DFT results

compound  symmetry  case  functional  remark  result  experimental value
Hf2AlC  #63  -  r²SCAN  -  formation energy with respect to competing phases 37 meV atom⁻¹; Fermi-level density of states 0.28 per eV per atom  -
InAl(BO3)2  R-3  -  HSE06  -  computed electronic band gap 6.04 eV  -
LaOsO3(001) slab  #62  -  r²SCAN  -  E_vac − EF 3.84 eV  -
Y8Co4PdSi4I7  #160  -  r2SCANh  -  formation energy from the elements -1.04 eV atom⁻¹  -
LaTeF(10-11) slab  #194  -  r2SCAN+rVV10  -  specific surface energy 0.76 J/m2  -
In4AlAs5  I-4m2  (101) surface  r²SCAN  -  specific surface energy 0.71 J/m2  -
La3AsS3  #198  -  HSE06  -  computed Eg (direct) 1.72 eV  -
Na2CuAl4Si2  #139  -  r²SCAN  -  ρ_calc 2.69 g/cc; formation energy with respect to competing phases -6 meV atom⁻¹; E_coh 3.48 eV atom⁻¹; Fermi-level density of states 0.19 per eV per atom  -
WSi  #129  interstitial hydrogen (H(i))  r²SCAN  -  binding energy of an extra hydrogen atom to the host lattice -0.62 eV; volume occupied by a single inserted H atom 2.8 Å^3; change in total magnetic moment of the cell on adding one H atom 0.00 μ_B  -
Rb4Sr2ZrNbO7N  #7  -  r2SCAN+rVV10  -  ρ_calc 5.08 g/cc; formation energy with respect to competing phases 39 meV atom⁻¹; E_coh 5.26 eV atom⁻¹  -
NaTa7Sn2C6  #160  interstitial hydrogen (H(i))  r²SCAN  -  binding energy of an extra hydrogen atom to the host lattice -0.86 eV; volume occupied by a single inserted H atom 3.9 Å^3; change in total magnetic moment of the cell on adding one H atom 0.00 μ_B  -
BiV3O9  C2/m  -  r²SCAN  -  atomic volume 12.8 Å3/atom  -
Cd4TeSe3  #25  -  HSE06  -  computed electronic band gap 1.28 eV  -
Sr3BiCuTi3O12  #9  -  r²SCAN  -  ρ_calc 6.05 g/cc; E_coh 5.79 eV atom⁻¹  -
ScTi4N4  #12  -  r²SCAN  -  formation energy from the elements -1.83 eV atom⁻¹  -
Cu2MgSiS4  #82  -  HSE06  -  formation energy from the elements -0.85 eV atom⁻¹  -
CsAgTeS3  #14  -  HSE06  -  computed electronic band gap 2.79 eV  CsAgTeS3 (β-KAgTeS3 type): band gap = 2.4 eV
NiMn2TiO6  #148  -  r2SCAN+U  -  net magnetization 0.60 Bohr magnetons per atom  -
Ni7PtGa16S32  #8  -  r2SCAN+rVV10  -  formation energy from the elements -0.70 eV atom⁻¹  -
NaLuCl4  #60  -  HSE06  -  computed Eg (direct) 6.52 eV  -
GdLu3O6  #206  -  r²SCAN  the magnetic order is undecided  max. atomic moment 6.85 μ_B; saturation magnetic polarisation Js 0.57 T; energetic preference for ferromagnetism over the lowest-lying alternative ordering 0.0 meV per magnetic atom  -
Mn2Fe3Ge3  Cmcm  -  r²SCAN  the magnetic order is undecided  max. atomic moment 3.47 μ_B; saturation magnetic polarisation Js 1.46 T; Fermi-level spin polarization magnitude 34 %; energetic preference for ferromagnetism over the lowest-lying alternative ordering 2 meV per magnetic atom  -
Ca2VN3  #15  -  r²SCAN  -  atomic volume 14.0 Å3/atom  volume = 14.09 Å³/atom (293 K, diffraction)
CsLaTi2O6(001) slab  #123  -  r²SCAN  -  specific surface energy 0.29 J/m2  -
Er2TeSe2  #71  -  HSE06  4f levels left out  computed Eg (direct) 2.59 eV; computed band gap including spin-orbit coupling 1.85 eV  -
Ta2GaN  #194  -  r²SCAN  -  formation energy from the elements -0.71 eV atom⁻¹  -
Bi3V2Br4(11-2) slab  #2  -  r2SCAN+rVV10  perhaps lowered by a distortion  specific surface energy 0.40 J/m2  -
Fe2CrO4  P4122  -  r2SCAN+U  -  atomic volume 10.8 Å3/atom  -
Pt12AlSn8Sb3Te12(-111) slab  #1  slab: large  RPBE  -  RPBE adsorption energy of O 0.75 eV; RPBE adsorption energy of CO -0.95 eV; E_ads(O) − E_ads(CO) (RPBE) 1.70 eV  -
BeZnP4  #76  -  r²SCAN  -  ρ_calc 3.05 g/cc; formation energy with respect to competing phases 28 meV atom⁻¹; E_coh 3.48 eV atom⁻¹  -
MnHfO3  #161  -  HSE06, on the structure from r2SCAN+U  -  electronic dielectric constant 4.16  -
SrUPt2  #59  -  r²SCAN  -  formation energy from the elements -0.87 eV atom⁻¹  -